First-principles data

Ca2Hg3Si (space group R-3m) by SevenNet-0 (machine-learned potential) => shear modulus (Hill average) 9.30 GPa, Young's modulus (Hill average) 26.02 GPa, elastic constant C11 55.55 GPa, elastic constant C12 39.07 GPa, elastic constant C13 34.51 GPa, elastic constant C33 60.45 GPa
HfGeO4 (space group I-4m2) by DFT (PBEsol) => volume 12.2 Å³ per atom [lab value: HfGeO4 (I41/a): volume = 10.34 Å³/atom (diffraction)]
trigonal HgZnSTe (space group No. 156) by PBE+D3(BJ) => energy of formation -0.26 eV per atom
GeBiSbTe4, sheet by DFT (PBEsol) (remark: without LO-TO splitting) => top optical phonon 173 cm⁻¹
orthorhombic ZnTiO2Cl2 (space group No. 25) by vdW-DF-cx => mean electron mass 1.05 electron masses
CdGe2SnTe5 (space group P3m1) by rev-vdW-DF2 => density of states within about 0.2 eV of the Fermi level 0.601 states/eV per atom
orthorhombic Ni3Cu3Sn2 (space group No. 38) by RPBE (remark: doubtful: it includes the strain energy of another functional's geometry) => energy of formation 0.00 eV per atom
Ru7Rh2Pt5 (space group P3m1), +0.8% biaxial strain in the (10-10) plane by DFT (PBEsol) => volume 14.1 Å³ per atom
rhombohedral ZrTiN2 (space group No. 166), at 10 GPa by DFT (PBEsol) => density of states within about 0.2 eV of the Fermi level 0.383 states/eV per atom
SnCoPF (space group P4/mmm) by LDA+U => net moment 0.50 μB per atom
orthorhombic CsSnClI2 (space group No. 47), +0.5% (001) biaxial strain by DFT (PBEsol) => volume 40.9 Å³ per atom
hexagonal Sn2N2S (space group No. 194) by r2SCAN meta-GGA => lowest optical phonon at the zone centre (negative if imaginary) -86.23 cm⁻¹
rhombohedral Mg2LaTaO6 (space group No. 148), -2% (0001) biaxial strain by optB88-vdW (remark: doubtful) => hole mass (harmonic mean over directions) 1.600 m_e
WC-type NbN (space group No. 187), +2.25% (0001) biaxial strain, out-of-plane dimension fixed by SevenNet-0 (machine-learned potential) => lowest optical phonon at the zone centre (negative if imaginary) 459.6 cm⁻¹
trigonal CaMn2PAs (space group No. 156), at 2 GPa by DFT (PBE) => volume 19.1 Å³ per atom
rhombohedral SnZnSe2 (space group No. 166) by PET-MAD-S 1.6 (machine-learned potential) (remark: without LO-TO splitting) => top optical phonon 162 cm⁻¹
ScGaO3 (space group R3c) by DFT (PBE) => volume 11.0 Å³ per atom
monoclinic WCrO6 (space group No. 6) by PBE+D3(BJ) (remark: without LO-TO splitting) => top optical phonon 1031 cm⁻¹
monoclinic In4Ga2P3As3 (space group No. 8) by r2SCAN+D3(BJ) (remark: doubtful: it includes the strain energy of another functional's geometry) => energy of formation -0.38 eV per atom
ZnZrF6 (space group Fm-3m) by PW91 => volume 16.7 Å³ per atom
AgNiCuAl (space group P4mm) by DFT (PBEsol) => density 8.214 g/cm³, mean distance to the nearest neighbour 2.504 Å, lattice constant a 2.904 Å, lattice constant c 6.162 Å, mean distance from the Ag site to its 14 nearest neighbours 2.796 Å
TiC (space group P63/mmc) by DFT (PBE) => density of states within about 0.2 eV of the Fermi level 0.126 states/eV per atom
cubic Sr2ZrTiO6 (space group No. 225), uniaxially strained by -2% along [001] by rigid-ion Morse (force field) => energy relative to the unstrained cell 4.062 meV/atom, uniaxial stress, positive in tension -5.115 GPa
cubic BaTiO3 (space group Pm-3m), -3% biaxial strain in the (001) plane by DFT (PBEsol) => lowest optical phonon at the zone centre (negative if imaginary) -263.0 cm⁻¹